FeMoO3 [No. 161]
functional: r2SCAN+U
remark: the magnetic order is undecided
largest atomic magnetic moment: 3.86 μB
saturation magnetisation μ_0M_s: 0.00 T
magnetic energy difference ΔE = E_other − E_FM (lowest-energy other order): -203 meV per magnetic atom

NaAgCuFeO4 [No. 156]
functional: r2SCAN+U
largest atomic magnetic moment: 4.00 μB
saturation magnetisation μ_0M_s: 0.39 T
magnetic energy difference ΔE = E_other − E_FM (lowest-energy other order): -5 meV per magnetic atom

BaFe2Se4 [I4/m]
functional: HSE06
largest atomic magnetic moment: 3.63 μB
saturation magnetisation μ_0M_s: 0.00 T
measured: ordered moment = 2.09 μB (for Fe, 2 K, neutron powder diffraction)

CsCrO2 [No. 62]
functional: r2SCAN
largest atomic magnetic moment: 2.34 μB
saturation magnetisation μ_0M_s: 0.47 T
abs((N_↑ − N_↓)/(N_↑ + N_↓)) at E_F: 100 %
magnetic energy difference ΔE = E_other − E_FM (lowest-energy other order): 9 meV per magnetic atom

Cs3Zr2Cl9 [No. 148]
functional: r2SCAN+rVV10
remark: the magnetic order is undecided
largest atomic magnetic moment: 0.46 μB
saturation magnetisation μ_0M_s: 0.03 T

Zr2Co3CuSn2 [No. 115]
functional: r2SCAN
largest atomic magnetic moment: 1.43 μB
saturation magnetisation μ_0M_s: 0.28 T
abs((N_↑ − N_↓)/(N_↑ + N_↓)) at E_F: 46 %
magnetic energy difference ΔE = E_other − E_FM (lowest-energy other order): 33 meV per magnetic atom

Li2RuSbO6 [No. 34]
functional: r2SCAN
largest atomic magnetic moment: 1.53 μB
saturation magnetisation μ_0M_s: 0.00 T
magnetic energy difference ΔE = E_other − E_FM (lowest-energy other order): -34 meV per magnetic atom

Y2Co3Al [No. 166]
functional: r2SCAN
largest atomic magnetic moment: 1.77 μB
saturation magnetisation μ_0M_s: 0.46 T
abs((N_↑ − N_↓)/(N_↑ + N_↓)) at E_F: 25 %
magnetic energy difference ΔE = E_other − E_FM (lowest-energy other order): 5 meV per magnetic atom

CeMn2Si2 [No. 139]
functional: r2SCAN
largest atomic magnetic moment: 3.40 μB
abs((N_↑ − N_↓)/(N_↑ + N_↓)) at E_F: 0.0 %

NiCr2Se4 [No. 12]
functional: r2SCAN
largest atomic magnetic moment: 2.92 μB
saturation magnetisation μ_0M_s: 0.00 T
magnetic energy difference ΔE = E_other − E_FM (lowest-energy other order): -27 meV per magnetic atom

lithiated spinel LiVO2
functional: r2SCAN+rVV10
largest atomic magnetic moment: 1.39 μB
saturation magnetisation μ_0M_s: 0.00 T

KTi(SO4)2 [No. 12]
functional: r2SCAN+U
remark: the magnetic order is undecided
largest atomic magnetic moment: 0.73 μB
saturation magnetisation μ_0M_s: 0.00 T
magnetic energy difference ΔE = E_other − E_FM (lowest-energy other order): 0.0 meV per magnetic atom

LiFeRuO4 [No. 8]
functional: r2SCAN+U
largest atomic magnetic moment: 3.90 μB
saturation magnetisation μ_0M_s: 0.32 T
abs((N_↑ − N_↓)/(N_↑ + N_↓)) at E_F: 100 %
magnetic energy difference ΔE = E_other − E_FM (lowest-energy other order): -99 meV per magnetic atom

MnVF6 [No. 148]
functional: r2SCAN+U
largest atomic magnetic moment: 4.21 μB
saturation magnetisation μ_0M_s: 0.00 T
magnetic energy difference ΔE = E_other − E_FM (lowest-energy other order): -2.8 meV per magnetic atom

TiPdAl [Cmcm]
functional: PBE
largest atomic magnetic moment: 0.76 μB
saturation magnetisation μ_0M_s: 0.25 T
abs((N_↑ − N_↓)/(N_↑ + N_↓)) at E_F: 15 %
magnetic energy difference ΔE = E_other − E_FM (lowest-energy other order): 8 meV per magnetic atom

Mn2PtVO6 [R3]
functional: r2SCAN+rVV10
largest atomic magnetic moment: 3.88 μB
saturation magnetisation μ_0M_s: 0.00 T
magnetic energy difference ΔE = E_other − E_FM (lowest-energy other order): -7 meV per magnetic atom

MnNiSi [No. 189]
functional: r2SCAN
remark: the magnetic order is undecided
largest atomic magnetic moment: 3.30 μB
saturation magnetisation μ_0M_s: 1.05 T
abs((N_↑ − N_↓)/(N_↑ + N_↓)) at E_F: 16 %
magnetic energy difference ΔE = E_other − E_FM (lowest-energy other order): 2 meV per magnetic atom
measured: MnNiSi (Pnma): saturation moment per atom = 0.8733 μB (saturation magnetization)

Li2OsO4 [P-421m]
functional: r2SCAN
largest atomic magnetic moment: 0.57 μB
saturation magnetisation μ_0M_s: 0.00 T
abs((N_↑ − N_↓)/(N_↑ + N_↓)) at E_F: 0.0 %
magnetic energy difference ΔE = E_other − E_FM (lowest-energy other order): -17 meV per magnetic atom

MnF3 [No. 98]
functional: r2SCAN+U
largest atomic magnetic moment: 3.27 μB
saturation magnetisation μ_0M_s: 0.00 T
magnetic energy difference ΔE = E_other − E_FM (lowest-energy other order): -7 meV per magnetic atom
measured: MnF3 (monoclinic, C2/c): ordered moment = 4 μB (for Mn, 4.2 K)

ordered Rb0.5K0.5VH3 [No. 187]
functional: r2SCANh
largest atomic magnetic moment: 1.77 μB
saturation magnetisation μ_0M_s: 0.00 T
magnetic energy difference ΔE = E_other − E_FM (lowest-energy other order): -279 meV per magnetic atom

CrMnP [No. 189]
functional: r2SCAN
largest atomic magnetic moment: 3.62 μB
saturation magnetisation μ_0M_s: 0.43 T
abs((N_↑ − N_↓)/(N_↑ + N_↓)) at E_F: 29 %
magnetic energy difference ΔE = E_other − E_FM (lowest-energy other order): -15 meV per magnetic atom

FeOCl·H2O [Aem2]
functional: r2SCAN+rVV10
largest atomic magnetic moment: 3.40 μB
saturation magnetisation μ_0M_s: 0.00 T
magnetic energy difference ΔE = E_other − E_FM (lowest-energy other order): -459.2 meV per magnetic atom

FeMo2O6 [No. 136]
functional: r2SCAN
largest atomic magnetic moment: 3.57 μB
saturation magnetisation μ_0M_s: 0.48 T
abs((N_↑ − N_↓)/(N_↑ + N_↓)) at E_F: 92 %
magnetic energy difference ΔE = E_other − E_FM (lowest-energy other order): 4 meV per magnetic atom

Na2MnO2 [No. 66]
functional: r2SCAN
largest atomic magnetic moment: 3.74 μB
saturation magnetisation μ_0M_s: 0.00 T
magnetic energy difference ΔE = E_other − E_FM (lowest-energy other order): -190 meV per magnetic atom

La3Re2N7 [I4/mmm]
functional: r2SCAN
largest atomic magnetic moment: 0.66 μB
saturation magnetisation μ_0M_s: 0.12 T
abs((N_↑ − N_↓)/(N_↑ + N_↓)) at E_F: 10 %
magnetic energy difference ΔE = E_other − E_FM (lowest-energy other order): 5 meV per magnetic atom

rock-salt MnO
functional: PBE+U
largest atomic magnetic moment: 4.27 μB
saturation magnetisation μ_0M_s: 0.00 T
magnetic energy difference ΔE = E_other − E_FM (lowest-energy other order): -64 meV per magnetic atom
measured: ordered moment = 4.7 μB (rock-salt, for Mn)

Ti4Fe2SiP2 [No. 38]
functional: PBE
largest atomic magnetic moment: 1.21 μB
saturation magnetisation μ_0M_s: 0.00 T
abs((N_↑ − N_↓)/(N_↑ + N_↓)) at E_F: 0.0 %
magnetic energy difference ΔE = E_other − E_FM (lowest-energy other order): -22 meV per magnetic atom

Ca2MnTaO6 [No. 11]
functional: r2SCAN
largest atomic magnetic moment: 3.30 μB
saturation magnetisation μ_0M_s: 0.00 T
magnetic energy difference ΔE = E_other − E_FM (lowest-energy other order): -2 meV per magnetic atom

CsFeF4 [P4/mmm]
functional: r2SCAN+U
largest atomic magnetic moment: 4.02 μB
saturation magnetisation μ_0M_s: 0.00 T
magnetic energy difference ΔE = E_other − E_FM (lowest-energy other order): -108 meV per magnetic atom

CrNiRh [No. 51]
functional: r2SCAN
largest atomic magnetic moment: 2.78 μB
saturation magnetisation μ_0M_s: 0.00 T
abs((N_↑ − N_↓)/(N_↑ + N_↓)) at E_F: 0.0 %
magnetic energy difference ΔE = E_other − E_FM (lowest-energy other order): -133 meV per magnetic atom

Cr2TiSe4 [No. 12]
functional: r2SCAN
largest atomic magnetic moment: 3.16 μB
saturation magnetisation μ_0M_s: 0.66 T
abs((N_↑ − N_↓)/(N_↑ + N_↓)) at E_F: 100 %
magnetic energy difference ΔE = E_other − E_FM (lowest-energy other order): 28 meV per magnetic atom

K3Mn2O8 [No. 166]
functional: r2SCAN+U
remark: the magnetic order is undecided
largest atomic magnetic moment: 0.49 μB
saturation magnetisation μ_0M_s: 0.06 T
abs((N_↑ − N_↓)/(N_↑ + N_↓)) at E_F: 100 %
magnetic energy difference ΔE = E_other − E_FM (lowest-energy other order): 1 meV per magnetic atom